Computed values

MgHfB4 [Pmmm, No. 47], Li-on-Mg substitution, 1 of 4 replaced by PET-OMat-S (machine-learned potential) → substitution energy E_sub 0.27 eV
Si2P2S [Cmc21, No. 36], neutral P vacancy defect, supercell of 30 atoms by DFT-PBEsol → average outward displacement of the defect's nearest neighbors -0.242 angstrom, maximum host-atom displacement 0.708 angstrom
SnGeO4 [Pmn21, No. 31] by DFT-PBE → unit cell dimension a 3.084 angstrom, cell length b 9.312 angstrom, unit cell dimension c 4.617 angstrom, volumetric mass density 6.396 g/cm³, mean NN distance 1.955 angstrom, closest atom–atom distance 1.902 angstrom
CdHgSSe(11-20) surface [R3m, No. 160], 8.5 Å thick film by PBE+D3 → VBM depth below vacuum 5.76 eV
MoS2, I-on-S substitution in a sheet, doped with 7.14% iodine by DFT (LDA) (remark: doubtful: the moment doesn't fit the electron count, so bands are partly filled on this k-mesh) → net spin magnetisation per cell 0.850 μB, highest spin magnetic moment among all atomic sites 0.166 μB
WMoSe4 [Pmmn, No. 59], 2D sheet, 2L by BLYP → VBM depth below vacuum 4.77 eV
In4GaPAs4 [I-4m2], (100) surface, 8.4 Å film by MACE-MPA-0 (machine-learned potential) → surface formation energy 0.48 J m⁻²
CdZnSe2 [R3m, No. 160], In-on-Cd substitution, 1 of 7 replaced by DFT (LDA) (remark: doubtful: it includes the strain energy of another functional's geometry) → substitution energy E_sub 0.84 eV
NaCrSSe [R3m], (11-20) surface, 7.4 Å film by DFT-PBE → VBM depth below vacuum 4.11 eV
CaZn2As2(10-11) surface [P-3m1, No. 164], 12.9 Å thick film by DFT-PBE → VBM depth below vacuum 4.62 eV
HgBa2CuO4 [P4/mmm], Bi substituting for Hg, 1 in 4 by MACE-MPA-0 (machine-learned potential) → substitution energy E_sub 0.06 eV
Mo3InSe3(0001) surface [P63/m, No. 176], 6.7 Å thick film by DFT-PBEsol → surface formation energy 1.05 J m⁻²
Ta4Nb4C5P3 [Cm] by DFT-PBE → average nearest-neighbor distance around P (CN = 6) 2.454 angstrom, average nearest-neighbor distance around C (CN = 6) 2.362 angstrom
SnSi3C4 [P-43m], Ga substituting for Sn, 1 in 8 by r2SCAN+D3(BJ) (remark: doubtful: the moment doesn't fit the electron count, so bands are partly filled on this k-mesh) → net spin magnetisation per cell 0.575 μB, highest spin magnetic moment among all atomic sites 0.030 μB
CsInSe3(100) surface [P21/c, No. 14], 8.0 Å thick film by DFT (LDA) → E_vac − E_CBM 3.23 eV
tetragonal WSi2(110) surface, 11.4 Å thick film by DFT (LDA) → electronic density of states near the Fermi level (within about 0.2 eV) 0.512 states/eV per atom
Ti3Co2NiSi3 [Amm2, No. 38], Mg-on-Ti substitution (15-fold site), 1 of 12 replaced by DFT-PBE → unit cell dimension a 3.717 angstrom, cell length b 10.45 angstrom, unit cell dimension c 6.074 angstrom, mean distance between the dopant and its 15 nearest neighbours 2.854 angstrom, lattice volume change on a per-atom basis 0.490 %
beta-TaNO [P21/c], (001) surface, 5.2 Å film by DFT-PBE → E_vac − E_CBM 4.58 eV
CaCo2As2(101) surface [I4/mmm, No. 139], 7.4 Å thick film by DFT-PBEsol → electronic density of states near the Fermi level (within about 0.2 eV) 0.602 states/eV per atom, highest spin magnetic moment among all atomic sites 0.000 μB
Al2NP(11-20) surface [P3m1, No. 156], 6.9 Å thick film by RPBE+D3 → VBM depth below vacuum 5.22 eV
WMo3S8 [Pmm2, No. 25], neutral S vacancy defect (site 1 of 4), relative to the pure elements, supercell of 24 atoms by SevenNet-l3i5+D3(BJ) (machine-learned potential) → E_form 3.23 eV
Pt8SiGe3 [I4/mmm, No. 139] by DFT-PBE (remark: doubtful: it includes the strain energy of another functional's geometry) → alloy formation enthalpy from the I4/mmm parent compounds Pt2Si and Pt2Ge 6.032 meV atom⁻¹
WMoS3Te [P3m1, No. 156] by DFT (LDA) → calculated largest gap near EF 0.437 eV, calculated energy of the lowest unoccupied state relative to the highest occupied state 0.437 eV
β-ZrNCl by PBE+D2 → calculated direct gap Eg,dir 2.144 eV; vs lab value: smallest direct gap = 3.4 eV (at an unstated temperature, by optical absorption)
ZrSiC2 [P3m1, No. 156], neutral Si on the Zr site (site 3 of 3), relative to the pure elements, supercell of 36 atoms by DFT (LDA) (remark: doubtful: it includes the strain energy of another functional's geometry) → E_form 0.23 eV
ScAu2In [Fm-3m], (110) surface, 9.5 Å film by DFT-r2SCAN → mean NN distance 2.886 angstrom, geometric slab thickness excluding atomic radii 7.451 angstrom, closest atom–atom distance 2.849 angstrom
wurtzite SiC by rSCAN (remark: doubtful: it includes the strain energy of another functional's geometry) → ΔEf -0.35 eV atom⁻¹; vs lab value: SiC (phase not stated): formation enthalpy = -65.3 kJ/mol (298 K)
HfSTe [P3m1, No. 156], As-on-Te substitution, 1 of 9 replaced by PBE+D3(BJ) → unit cell dimension a 3.721 angstrom, unit cell dimension c 6.240 angstrom, mean distance between the dopant and its 3 nearest neighbours 2.659 angstrom, lattice volume change on a per-atom basis -0.921 %
Ga2NAs(11-20) surface [R3m, No. 160], 7.3 Å thick film by DFT-PBE → VBM depth below vacuum 4.91 eV
Cu4SnP10 [R3m, No. 160], neutral Cu vacancy defect (3-fold site), supercell of 30 atoms by DFT-r2SCAN → average outward displacement of the defect's nearest neighbors -0.077 angstrom, maximum host-atom displacement 0.093 angstrom
SrTiO3 [P63/mmc], neutral Ti vacancy (site 1 of 2), 30-atom cell by DFT-r2SCAN → highest spin magnetic moment among all atomic sites 0.454 μB
Sc5InN6 [C2/m, No. 12], neutral N vacancy defect (next to 6 Sc), supercell of 24 atoms by DFT-PBE → average outward displacement of the defect's nearest neighbors 0.071 angstrom, maximum host-atom displacement 0.078 angstrom